DFT results

Within r²SCAN, GeRuO4 (space group #65) is found to have a J_s of 0.00 T.
Sr2NbO4 (space group #64) was studied in r²SCAN, where its density ρ equals 5.39 g/cm^3, its decomposition energy ΔE_d (compound minus competing phases) equals 28 meV/atom, its E_coh per atom equals 6.10 eV atom⁻¹ and its Fermi-level density of states equals 0.23 per eV per atom.
Within r²SCAN, Li7Nb9O18 (space group #8) (spin-restricted) is found to have an average volume per atom of 10.3 Å³ per atom.
Sr3Hf2O7 (space group #68) was studied in HSE, where its calculated minimum direct band gap equals 5.79 eV.
Within r²SCAN+rVV10, LiSr4BiTe3 (space group P4/nmm) is found to have a density ρ of 5.07 g/cm^3, a decomposition energy ΔE_d (compound minus competing phases) of 15 meV/atom and an E_coh per atom of 3.83 eV atom⁻¹.
Within HSE, V2SiO4 (space group #74) is found to have a calculated E_g of 2.73 eV.
Within r²SCAN, BeGaAlO4 (001) (space group #74) is found to have an E_vac − E_VBM of 6.51 eV.
Within r²SCAN, Ni2Cu2Al3Si (space group #224) is found to have a shear elastic modulus of 54 GPa and a Young's modulus E of 146 GPa.
Cu16In8Al7ReS32 (space group #81) was studied in HSE, where its net magnetic moment μ equals 0.00 μB per atom.
KTi6Ru6Al2Bi2 (space group P-4m2) (temperature: 1200) was studied in PET-MAD, by classical dynamics at 300 K, where its linear expansion coefficient α at room temperature from uMLIP molecular dynamics equals 12.5 ppm/K.
Mo4As3S8 (space group #147) was studied in vdW-DF-cx, where its average volume per atom equals 19.8 Å³ per atom.
Within r²SCAN+rVV10, the (010) surface of CaIn2Se4 (space group Fddd) is found to have a γ_surf of 0.47 J/m².
Within PET-MAD, on structures that it relaxed and DFT didn't, Ti2BC (40-3) (space group #12) (remark: on (40−3), next to Ti) is found to have a dissociative adsorption energy of H2O with fragments on neighboring sites, relaxed and evaluated with a machine-learned potential of -2.98 eV.
Within r²SCAN+rVV10, In4SbAsP2 (space group #7) is found to have a shear elastic modulus of 29 GPa and a Young's modulus E of 74 GPa.
InAlP2 (space group I-42d) was studied in HSE, where its average volume per atom equals 22.9 Å³ per atom.
Cs2HfO3 (space group #64) was studied in HSE, where its calculated minimum direct band gap equals 4.78 eV, its density ρ equals 5.40 g/cm^3 and its decomposition energy ΔE_d (compound minus competing phases) equals 59 meV/atom.
Within r²SCAN, praseodymium dititanate (331) (space group #227) is found to have a γ_surf of 1.10 J/m².
monocalcium gallate (space group #227) was studied in a hybrid's calculation of manganese's light (HSE06 ΔSCF on r²SCAN+U's structure, scaled to measurement), where its Mn²⁺ emission energy equals 2.38 eV.
Within the RPA on the rivals' mixture (on r²SCAN's orbitals), KTi4O3N2 (space group #187) is found to have a RPA energy with respect to decomposition products of 33 meV/atom.
Interstitial helium in SrNi7Al8 (space group #166) was studied in r²SCAN (remark: in a cell of 48 atoms), where its He binding energy (one added atom) equals -1.08 eV and its relaxation volume of one He interstitial equals 4.6 Å3.
Within r²SCAN+U, Mn2InSbO6 (space group R3) (elements: metals) is found to have a formation energy of the most stable exchange antisite pair of 0.01 eV.
BeGeAs2 (001) (space group #29) was studied in r²SCAN (remark: may be polar), where its γ_surf equals 1.07 J/m².
The (0001) surface of hcp Co (space group P63/mmc) (slab: large) was studied in RPBE, where its N adsorption energy (RPBE) equals -0.10 eV, its NH adsorption energy (RPBE) equals 0.18 eV and its N adsorption energy minus NH adsorption energy (RPBE) equals -0.28 eV.
Ba3Sc2W2O12 (space group #224) (ion: Zn, by: interstitial, directions: 1) was studied in a learned potential (on structures that it relaxed and DFT didn't), where its ML-potential diffusion barrier for interstitial zinc along the most favourable path equals 5.34 eV.